First-principles data

compound, space group, case, observed, method, remark, result
Cu₂MnZrSe₄ (copper manganese zirconium selenide), "Fmm2, No. 42", -, -, HSE06, -, direction-averaged hole mass mh (harmonic mean) 1.330 m_e; largest local magnetic moment (spin contribution) 4.533 μ_B
Mn-Ni-Cu compound Mn₂Ni₃Cu, "P4/mmm, No. 123", using the Mn₂Pd₃Cu cell parameters, -, PBEsol+SOC, -, DOS near EF (about ±0.4 eV) 0.962 states/eV per atom; largest local magnetic moment (spin contribution) 3.549 μ_B; largest orbital moment magnitude on any atom 0.015 μ_B
Ta-Ni compound Ta₃Ni₂, "I4/mmm, No. 139", -, -, HSE06, -, DOS near EF (about ±0.2 eV) 0.516 states/eV per atom; Voigt–Reuss–Hill shear modulus 88.44 GPa; VRH-averaged elastic modulus E 233.6 GPa; second-order elastic constant C11 308.5 GPa; second-order elastic constant C12 191.3 GPa; second-order elastic constant C13 168.6 GPa
Y2Ga3N5, Imm2, -, -, r²SCAN, -, formation energy from the elements -0.98 eV atom⁻¹
HfZrTiS₆ (hafnium zirconium titanium sulfide), "Cm, No. 8", uniaxially strained by +2.4% along [010], -, r2SCAN+D3(BJ), -, atomic volume 21.8 Å³/atom
PbRhCl6, R-3m, on the lattice of BaRhCl6, -, PBEsol, -, calculated bandgap energy 0.00 eV
NaAlS₂ (sodium aluminum sulfide), "I-42d, No. 122", using the AgAlS₂ cell parameters, -, DD-PBE0, -, calculated minimum direct energy gap 5.986 eV
Ge3SeTe2, P3m1, +1.2% biaxial strain in the (0001) plane, -, HSE06, -, calculated bandgap energy 0.89 eV
hexagonal La2O3, P-3m1, +0.8% biaxial strain in the (10-10) plane, "unstrained La2O3 (La2O3 type (D5_2), P-3m1): a = 3.93, c = 6.11 Å; unstrained La2O3 (P-3m1): density 6.51 g/cm³ (approximate)", r²SCAN, -, c 6.169 Å; density 6.561 g/cc; average nearest-neighbor distance 2.428 Å; shortest La–X distance (X in the first shell) 2.364 Å; distance from La to its farthest first-shell neighbor 2.754 Å; strain perpendicular to the (10-10) plane -0.905 %
VSnS₃Te, "P3m1, No. 156", -, -, rVV10, doubtful: it relaxed to a cell whose proportions differ from the given one's by over 8%, formation energy from the elements -0.49 eV atom⁻¹
MgZn4S4Se, R3m, -, -, TASK, -, direction-averaged hole mass mh (harmonic mean) 0.722 m_e
SrCuAsF, P4/nmm, -, -, HSE06, -, lowest optical phonon frequency at Γ (imaginary shown as negative) 63.06 cm⁻¹
Ga₃GeCN₃, "Pm, No. 6", under 4.5 GPa, -, LDA, -, "ε∞ (isotropic average) 6.145; n_avg (long-wavelength limit, mean over directions) 2.479"
ordered Ge₀.₉Si₀.₁, "R3m, No. 160", -, -, PBEsol, -, formation energy from the elements 0.01 eV atom⁻¹
Sr₂Fe₂OS₂Cl₂, "I4/mmm, No. 139", uniaxially strained by -1% along [001], -, r²SCAN, -, length of lattice vector a 4.243 Å; c 19.22 Å; density 4.202 g/cc; average nearest-neighbor distance 2.567 Å; shortest S–X distance (X in the first shell) 2.663 Å; distance from S to its farthest first-shell neighbor 2.663 Å
Sb₄Se₃, "Pnma, No. 62", under 0.5 GPa, -, HSE06+D3(BJ), -, calculated minimum direct energy gap 1.772 eV
ordered CaSe₀.₇₅Te₀.₂₅, "I4/mmm, No. 139", -, -, optB88-vdW, doubtful: it includes the strain energy of another functional's geometry, formation energy from the elements -2.02 eV atom⁻¹
ordered Hf₀.₅Ti₀.₅Se₂, "Pmn2₁, No. 31", -, -, PBEsol, -, atomic volume 23.7 Å³/atom
ordered Al₂Hf₀.₅Ti₀.₅O₅, "Amm2, No. 38", -, -, LDA, doubtful: it includes the strain energy of another functional's geometry, ΔE_mix vs. Cmcm Al₂TiO₅ and Cmcm Al₂HfO₅ 2.872 meV atom⁻¹
Mg-Pd-In-Sn compound MgPdInSn, "P3m1, No. 156", -, -, PBEsol, -, formation energy from the elements -0.36 eV atom⁻¹
ordered Mg₀.₅Zn₀.₅C₂N₂S₂, "I-4, No. 82", -, -, PBEsol, doubtful: two programs disagree under PBEsol, atomic volume 22.0 Å³/atom
27R-SiC, "R3m, No. 160", "+3% strain along the [1-100] axis, no transverse cell relaxation", "unstrained SiC (3-layer polytype, F-43m): highest zone-centre phonon 795 cm⁻¹ (Raman)", r²SCAN, without LO-TO splitting, highest Γ-point phonon frequency 945 cm⁻¹
MgGa₂Se₄ (magnesium gallium selenide), "Cmcm, No. 63", -, -, r²SCAN, -, formation energy from the elements -0.68 eV atom⁻¹
Ca2InSbO6, C2/m, -, -, Hartree-Fock+SOC, -, atomic volume 12.6 Å³/atom
BaPb3O4, I4mm, -0.75% uniaxial strain along [100], -, r2SCAN+rVV10, -, atomic volume 20.0 Å³/atom
Cs₂SF₄Cl₂, "I4/m, No. 87", -, -, evGW0@r2SCAN, -, calculated bandgap energy 4.96 eV
B₂NP, "P-4m2, No. 115", under 2 GPa, -, PBEsol, -, calculated minimum direct energy gap 0.276 eV
ordered LiMg₀.₅Zn₀.₅As, "P-4m2, No. 115", "(1,1) superlattice", -, PBEsol, -, formation energy from the elements -0.60 eV atom⁻¹
ordered LaPtSb₀.₅P₀.₅, "P3m1, No. 156", -, -, PBEsol, -, lowest optical phonon frequency at Γ (imaginary shown as negative) 58.57 cm⁻¹
KBaSeI, "P4/mmm, No. 123", -, -, PET-OMAD-S (machine-learned potential), -, compression modulus 22 GPa
CN, "Pnnm, No. 58", "+1% strain along the [010] axis, no transverse cell relaxation", "unstrained CN (Pbca): highest zone-centre phonon 2340 cm⁻¹ (20 K, Raman spectroscopy)", MACE-MPA-0+D3(BJ) (machine-learned potential), without LO-TO splitting, highest Γ-point phonon frequency 1172 cm⁻¹
ScSBr, C2/m, -, -, HSE06+D3(BJ), without LO-TO splitting, highest Γ-point phonon frequency 352 cm⁻¹